DFT results

Calculations on CsPdP [P4/nmm] with PBE yield an E<sub>form</sub> of -0.45 eV atom⁻¹.
With PBE, we obtain for BaPtTe [F-43m] a volume of 30.6 Å³ per atom.
Calculations on CsNbO3 [C2/m] with r2SCAN yield a computed minimum direct band gap of 3.39 eV.
With PBE, we obtain for Eu2MgPd2 [Immm] a total magnetic moment per atom of 2.84 Bohr magnetons per atom.
With r2SCAN, we obtain for CsTl<sub>2</sub>CrTe<sub>3</sub> [P1] (remark: the magnetic order is undecided) a total magnetic moment per atom of 0.43 Bohr magnetons per atom.
With r²SCAN+U, we obtain for CoHfF6 [R-3m] a maximum local magnetic moment of 2.67 μB, a magnetic polarization J of 0.00 T and a magnetic energy difference ΔE = E<sub>other</sub> − E<sub>FM</sub> (lowest-energy other order) of -1.2 meV per magnetic atom.
With r²SCAN+rVV10, we obtain for InReO4F2 [P-1] an E<sub>form</sub> of -2.05 eV atom⁻¹.
With r2SCAN, we obtain for YPdPb [P-62m] an E<sub>form</sub> of -0.81 eV atom⁻¹.
With PBE, we obtain for CuZn<sub>2</sub>BS<sub>4</sub> [I-42m] a ρ<sub>calc</sub> of 4.04 g/cm^3, an energy relative to competing phases of 19 meV/atom and a cohesive energy of the solid of 3.59 eV atom⁻¹.
Calculations on Li<sub>3</sub>Cr<sub>2</sub>O<sub>5</sub> [P1] with HSE06 yield a bandgap calculated with the HSE06 hybrid functional of 1.87 eV.
Calculations on RbKO [R-3m] with vdW-DF3-opt2 yield a volume of 23.4 Å³ per atom.
Calculations on MgPH<sub>2</sub>Br [I2<sub>1</sub>2<sub>1</sub>2<sub>1</sub>] with r2SCAN yield a ρ<sub>calc</sub> of 1.94 g/cm^3, an energy relative to competing phases of 22 meV/atom and a cohesive energy of the solid of 2.87 eV atom⁻¹.
With r²SCAN with spin-orbit coupling in second variation, we obtain for FeOsCl<sub>8</sub> [C2/c] an orbital contribution μ<sub>L</sub> to the moment of the most magnetic atom in r²SCAN of 0.025 μB.
Experimentally, Sc3In (P63/mmc) has a volume of 23.13 Å³/atom (diffraction). With PBE, we obtain for Ni3Sn-type Sc<sub>3</sub>In a volume of 23.3 Å³ per atom.
With r²SCAN+rVV10, we obtain for NaCuFe<sub>2</sub>S<sub>4</sub> [Cm] a maximum altermagnetic splitting ΔE<sub>max</sub> of 0.36 eV, a mean altermagnetic spin-splitting energy ⟨ΔE⟩ of 0.084 eV and an energy of the lowest non-altermagnetic order relative to the lowest altermagnetic order of 0.1 meV per magnetic atom.
Calculations on Li<sub>3</sub>Sc<sub>3</sub>Pt<sub>2</sub>Sn<sub>3</sub> [Imm2] with r2SCAN yield a volume of 18.1 Å³ per atom.